Computed values

formula  space group  system  method  remark  result  experiment
Sn4S5Se3  R3m  -  PBE  -  enthalpy of formation -0.36 eV per atom  -
orthorhombic disodium selenate (Na2SeO4)  Fddd  -  PBE0  -  calculated E_gap 6.39 eV  -
thortveitite (scandium pyrosilicate)  -  -  PBE  -  average bond length from Si to its 4 closest atoms 1.642 Å  -
YAg4In  F-43m  -  PET-OMat-S (machine-learned potential)  -  atomic volume 20.6 Å³/atom  -
GaBa3N3  -  slab model of the (0001) surface, roughly 8 angstroms thick, using the ordered phase's crystallographic axes  r2SCAN  -  EA 2.07 eV  -
In2SeS  R3m  sheet, 4 layers  RPBE+D3  doubtful  EA 4.35 eV  -
K3NaTe2O6  P-3  -  SevenNet-l3i5 (machine-learned potential)  -  atomic volume 19.3 Å³/atom  -
MgZnO2  R3m  (11-20) surface, 9.7 Å film  PBE  -  EA 3.60 eV  -
trigonal Si3GeSn2 (11-20) surface  P3m1  slab thickness 8.4 Å, H-passivated  LDA  -  valence band maximum below the vacuum level 4.54 eV  -
B5P3As2  Imm2  -  r2SCAN  -  unit-cell parameter a 3.277 Å; lattice parameter b 16.39 Å; unit-cell parameter c 4.631 Å  -
trigonal Sn2S3Te  P3m1  substitutional Bi on the Te site, 1 of 4 replaced  PBE+D3(BJ)  -  energy of substitution 0.05 eV  -
trigonal MoWSeTe3  P3m1  neutral W on the Se site, 24 atoms per supercell, pure elements as reference  PBE  doubtful: it includes the strain energy of another functional's geometry  formation enthalpy 5.24 eV  -
B1 zinc monoxide  -  -  SevenNet-l3i5+D3(BJ) (machine-learned potential)  -  atomic volume 10.0 Å³/atom  ZnO (P63mc): volume 11.80 Å³/atom (diffraction)
Pd6GeSi2  P-62m  (10-10) surface, 11.3 Å film  r2SCAN  -  surface energy σ 1.50 J/m²  -
monoclinic Ga2In2S3Te  Cm  -  PBE+D3(BJ)  -  enthalpy of formation -0.52 eV per atom  -
BN  P-6m2  sheet, 1 layer  AM05  -  EA 1.43 eV  BN (cubic, F-43m): electron affinity -0.3 eV
NbMo3S8  Pmm2  neutral S vacancy (site 2 of 4), 24-atom cell, from the pure elements  r2SCAN  doubtful: it includes the strain energy of another functional's geometry  formation enthalpy 3.19 eV  -
orthorhombic SnGeSi (100) surface  Imm2  slab thickness 4.1 Å, H-passivated  PBEsol  -  slab thickness between the outermost non-H nuclei 2.135 Å; shortest distance between non-H atoms 2.378 Å  -
1T-platinum ditelluride (10-10) surface  -  7.0-Å-thick slab  PBE  -  surface energy σ 0.37 J/m²  -
AuPd  -  slab model of the (11-20) surface, ~7 Å thick ({110} of the parent cubic lattice)  PBEsol  -  work function Φ 5.00 eV  -
cubic NiNbSi (110) surface  F-43m  7.9-Å-thick slab  PBEsol  doubtful  density of states within about 0.2 eV of the Fermi energy 0.440 states/eV per atom  -
TiSi2O6  C222  -  HSE06  -  calculated E_gap 5.96 eV  -
monoclinic VHfTe4  P2/m  nanosheet, layer count 2  LDA (VWN)  -  net spin moment 0.20 Bohr magnetons per atom  -
tetragonal In2NiCo (110) surface  P4/mmm  6.6-Å-thick slab  PBEsol  -  work function Φ 4.59 eV  -
monoclinic SnGeO4 (010) surface  P21/c  7.0-Å-thick slab  PBE  -  surface energy σ 0.87 J/m²  -
orthorhombic CrGe2Se3  Immm  -  PBEsol  -  density of states within about 0.4 eV of the Fermi energy 0.280 states/eV per atom; near-E_F spin polarization 93.68 %; maximum spin magnetic moment on a single atom 3.567 μ_B  -
hexagonal close-packed zirconium (10-11) surface  -  19.7-Å-thick slab  MEAM (force field)  -  surface energy σ 2.41 J/m²  Zr (α (hcp), P63/mmc): mean surface energy 1.9 J/m²
β-Mn2V2O7  C2/m  (010) surface, 4.3 Å film  r2SCAN  -  average nearest-neighbor distance 1.771 Å; distance between the top and bottom atomic planes of the slab 2.914 Å; minimum distance between any two atoms 1.698 Å  -
rhombohedral TaScC2 (11-20) surface  R-3m  6.3-Å-thick slab  RPBE  doubtful: it includes the strain energy of another functional's geometry  surface energy σ 2.93 J/m²  -
Zr2N2O  P21/m  neutral Zr vacancy (4-fold site), 40-atom cell  PBE  -  mean radial displacement of the defect's first coordination shell (positive outward) 0.100 Å; largest host-atom relaxation distance 0.331 Å  -
cubic TiZrBa2O6  Fm-3m  substitutional Nb on the Ti site, 1 of 4 replaced  AM05  doubtful  cell spin magnetic moment 0.111 μ_B; maximum spin magnetic moment on a single atom 0.026 μ_B  -
orthorhombic MgLi2  Cmcm  -  PET-MAD-S 1.6 (machine-learned potential)  -  atomic volume 21.1 Å³/atom  -